Computed values

Formula  Symmetry  Case  Functional  Remark  Atomic volume [Å3/atom]  experimental value
tetragonal BaTiO3  #99  -  MACE-MPA-0+D3(BJ) (machine-learned potential)  -  13.0  volume 12.86 Å³/atom (diffraction)
TiHfCN  #160  -0.5% uniaxial deformation along [11-20]  PET-MAD-S 1.6 (machine-learned potential)  -  11.0  -
Sr2ZrTiO6  I4/m  -  GGA-PBE  -  13.2  -
GeCr2O4  #227  -  GGA-PBE  not the ground state  11.7  -